Calculated properties

- Pd9AgAl2 (P4/mmm): r2SCAN lightness (L*) 84, a* -1, CIELAB b* 5, CIELAB chroma C* 5
- Ba2LaSnSe5 (Cmc2_1): r2SCAN+rVV10 ΔHf -1.8 eV per atom
- Ca2AlRhO5 (Cmc2_1): r2SCAN density of states effective mass for electrons 3.9 m0, conduction-band effective DOS at 300 K 1.9e+20 cm^-3, energy distance from the lowest conduction band to the next 0.27 eV, hole effective mass mh* 3.5 m0, hole density-of-states effective mass 3.4 m0, Nv at 300 K 1.6e+20 cm^-3
- ScTaC (Pmmn): r2SCAN Bader partial charge averaged over Sc sites 1.37 e, Bader partial charge averaged over Ta sites 0.84 e, Bader partial charge averaged over C sites -2.21 e
- ZrMnGe2 (P4/nmm): r2SCAN mean atoms-in-molecules (AIM) basin volume for Zr 14.5 Å³, mean atoms-in-molecules (AIM) basin volume for Mn 13.1 Å³, mean atoms-in-molecules (AIM) basin volume for Ge 20.6 Å³
- phosphosiderite (FePO4·2H2O): r2SCAN+SOC magnetocrystalline anisotropy constant 0.036 MJ/m³, anisotropy energy E_ani 0.025 meV per magnetic atom
- Sr6Bi2AsSe (P2_1/c): r2SCAN+rVV10 volume per atom 38 A^3/atom
- BaInTaO5 (C2/c): r2SCAN Bader partial charge averaged over Ba sites 1.63 e, Bader partial charge averaged over In sites 1.88 e, Bader partial charge averaged over Ta sites 3.05 e, Bader partial charge averaged over O sites -1.31 e
- Y3AlO (Cmcm): r2SCAN K0 81 GPa
- Ca2Mg3Cd (P6_3/mmc): r2SCAN Bader partial charge averaged over Ca sites 1.27 e, Bader partial charge averaged over Mg sites 0.14 e, Bader partial charge averaged over Cd sites -2.95 e
- Ba8As5H (I-4): r2SCAN+rVV10 hull distance 18 meV atom⁻¹, atomization energy per atom 3.81 eV per atom, mass density 5.09 g/cm^3
- ThMoB4 (Cmmm): r2SCAN volume per atom 11 A^3/atom [measured: volume 11.35 Å³/atom (diffraction)]
- Sc7C5 (C2/m): r2SCAN bare Drude plasma energy 1.80 eV, smallest principal value of unscreened ħω_p 1.36 eV, energy of the lowest plasmon mode 10.85 eV, solar energy absorption of an opaque layer 61 %, visible transmittance T_vis at a film thickness of 10 nm 33 %, hyperbolic spectral bandwidth Δ(ħω) 0.00 eV
- langasite-type La3Zn3Ge2SbO14: r2SCAN 4s orbital population per Ge atom (occupied states) 0.5, occupied Ge 4s band center relative to the valence band maximum -6.96 eV, 4p orbital population per Ge atom (occupied states) 1.0, occupied Ge 4p band center relative to the valence band maximum -4.08 eV, 5s orbital population per Sb atom (occupied states) 0.7, occupied Sb 5s band center relative to the valence band maximum -7.50 eV
- Sr2Pt4As3 (I-4m2): r2SCAN mean imaginary part of the interband dielectric function from 800 to 2500 nm 21
- Sr3Cu2P4 (C2/m): r2SCAN 400–700 nm absorption cross section per volume of a sphere in water in the small-particle limit 14 μm²/μm³, 700–1350 nm absorption cross section per volume of a sphere in water in the small-particle limit 6.5 μm²/μm³